Formula, Space group, Case, Theory, Result, experiment
PdSeS, P212121, -, DFT (r2SCAN), ΔE_f -0.3 eV per atom, -
KOCN, "R-3m, rhombohedral", "gap: HSE06, wavelength: 532, thickness: 500", DFT (r2SCAN), theoretical Kane energy at the minimum direct band gap 0.12 eV, -
RbNaCuI3, Cmcm, -, r²SCAN+rVV10, wavenumber of the softest optical phonon 25 cm⁻¹; wavenumber of the highest vibrational mode at the Brillouin zone center with TO–LO splitting 190 cm⁻¹; frequency ω for in-phase motion of copper and its periodic copies 98 cm⁻¹, -
C15 YIr2, -, -, isotropic Eliashberg theory in PBEsol, T_c (isotropic Migdal–Eliashberg) 0.0 K, superconducting temperature 1.38 K
Li2SnF6, "P-31m, trigonal", -, r²SCAN+rVV10, cell volume per atom 10 Å^3/atom, -
KTi3Bi3Te, Fmm2, -, DFT (r2SCAN), ΔE_f -0.5 eV per atom, -
Na2Nb4O11, "Cmm2, orthorhombic", -, DFT-LDA, cell volume per atom 13 Å^3/atom, Na2Nb4O11 (C2/c): volume 12.01 Å³/atom (diffraction)
Cs3Ge2Cl7, "I4/mmm, tetragonal", -, r²SCAN+rVV10, ΔE_f -1.7 eV per atom, -
α-As2Te3, "C2/m, monoclinic", -, r²SCAN+D4, ⁷⁵As nuclear quadrupole resonance (NQR) frequency 44.2 MHz, -
Hf5Se2S13, "P21/m, monoclinic", -, HSE06+D3, cell volume per atom 20 Å^3/atom, -
SnF2, Fdd2, -, DFT (r2SCAN), magnetic moment 0.0 μB per atom, -
CuMg2TaO5, "Cm, monoclinic", -, DFT (r2SCAN), theoretical minimum direct band gap 2.57 eV, -
RbNa5B6O12, "C2, monoclinic", -, DFT (r2SCAN), cell volume per atom 12 Å^3/atom, -
LiAgTe, F-43m, -, hybrid DFT (HSE06), theoretical energy gap 1.6 eV, -
InTiTaO6, P21/c, -, hybrid DFT (HSE06), theoretical energy gap 5.0 eV, -
K2ZrMoO6, "Fm-3m, cubic", -, DFT (r2SCAN), mass per unit volume 4.60 g/cc; energy above the convex hull of competing phases 82 meV per atom; cohesive energy of the solid 5.64 eV per atom, -